HfWO4 in P4/mmm, +3% biaxial strain in the (110) plane by PBE => cell volume per atom 11.0 Å3/atom
3C-carborundum, -1% equibiaxial strain in (111) by LDA => cell volume per atom 10.0 Å3/atom [experiment: unstrained SiC (F-43m): volume 10.35 Å³/atom (diffraction)]
diamond cubic Si in Fd-3m by r2SCAN => cell volume per atom 20.1 Å3/atom [experiment: volume 20.02 Å³/atom (300 K, diffraction)]
HfTa2NbC4 in Cm by r2SCAN => cell volume per atom 11.4 Å3/atom
CoPdSi4 in No. 166, at a pressure of 10 GPa by r2SCAN => cell volume per atom 13.3 Å3/atom
Sc2Ge2Se2S3 in No. 156, -0.5% equibiaxial strain in (0001) by r2SCAN+rVV10 => cell volume per atom 21.5 Å3/atom
BaSrTi2O6 (BST 50/50) in No. 107, under uniaxial strain of -2% in the [100] direction by PBEsol => cell volume per atom 12.2 Å3/atom
ordered Zr0.25Ti0.75O2 in No. 6, under uniaxial strain of -1% in the [100] direction by rigid-ion Morse (force field) => cell volume per atom 17.7 Å3/atom
NaAsSe2 in R-3m by PBE => cell volume per atom 23.9 Å3/atom [experiment: NaAsSe2 (Pc): volume 25.47 Å³/atom (100 K, diffraction)]
TiNbC2 in P4/mmm by r2SCAN => cell volume per atom 10.7 Å3/atom
SnZrHf2O8 in No. 25 by MACE-MPA-0 (machine-learned potential) => cell volume per atom 11.5 Å3/atom
AuSbV2O7 in No. 5, -1.5% equibiaxial strain in (001) by PET-MAD-S 1.6+D3(BJ) (machine-learned potential) => cell volume per atom 14.0 Å3/atom
SnGeSb4Te8 in No. 8, +1.2% equibiaxial strain in (001) by PET-OMat-S+D3(BJ) (machine-learned potential) => cell volume per atom 32.9 Å3/atom
BiScSe2Te in No. 160 by PBE+D3(BJ) => cell volume per atom 27.1 Å3/atom
ordered AlAs0.5P0.5 in No. 44 by PET-OMAD-S (machine-learned potential) => cell volume per atom 17.2 Å3/atom
Al4Tb in No. 74, -2% equibiaxial strain in (001) by MACE-MPA-0 (machine-learned potential) => cell volume per atom 18.6 Å3/atom
Co3CdO4 in No. 6 by PBEsol (remark: not the ground state) => cell volume per atom 11.9 Å3/atom
MoSSe in No. 186, under uniaxial strain of +0.8% in the [1-100] direction by GFN1-xTB (tight binding) (remark: doubtful: it relaxed to a cell whose proportions differ from the given one's by over 8%) => cell volume per atom 19.0 Å3/atom
WGe2SiO8 in No. 44, at a pressure of 4 GPa by LDA => cell volume per atom 9.3 Å3/atom
Hf2WMo2C5 in R-3m, -1% biaxial strain in the (0001) plane by PET-OMat-S (machine-learned potential) => cell volume per atom 11.1 Å3/atom
CoPt3GeSi3 in Pm, at 2 GPa by PBE => cell volume per atom 14.6 Å3/atom
TiLaO2S in No. 123, at a pressure of 8 GPa by PBE => cell volume per atom 14.5 Å3/atom
ZnGeN2 (zinc germanium dinitride) in No. 160 by PBE => cell volume per atom 12.0 Å3/atom [experiment: ZnGeN2 (Pna21): volume 11.40 Å³/atom (diffraction)]
WNbAsP3 in No. 8, +2.4% equibiaxial strain in (001) by rev-vdW-DF2 => cell volume per atom 16.5 Å3/atom
InMg5 in No. 189, under uniaxial strain of +0.75% in the [0001] direction by PET-MAD-S 1.6 (machine-learned potential) => cell volume per atom 22.6 Å3/atom
cubic Laves phase Au2Na by r2SCAN => cell volume per atom 20.2 Å3/atom [experiment: volume 20.16 Å³/atom (diffraction)]
Mo4Ti3ZrSi8 in No. 5, under uniaxial strain of -1.5% in the [100] direction by MACE-MPA-0 (machine-learned potential) (remark: doubtful: it relaxed to a cell whose proportions differ from the given one's by over 8%) => cell volume per atom 15.6 Å3/atom
Cu2SnS3 (dicopper tin trisulfide) in No. 9 by MACE-MPA-0 (machine-learned potential) => cell volume per atom 20.4 Å3/atom [experiment: volume 20.06 Å³/atom (293 K, diffraction)]
HfSSe in No. 160 by LDA => cell volume per atom 21.8 Å3/atom
SnHfSr2O6 in No. 83 by SevenNet-0 (machine-learned potential) => cell volume per atom 13.9 Å3/atom
InBN2 in No. 160 by rSCAN => cell volume per atom 10.5 Å3/atom
ZrSi2N4 in No. 6, under uniaxial strain of -2% in the [100] direction by PET-OMAD-S (machine-learned potential) => cell volume per atom 12.0 Å3/atom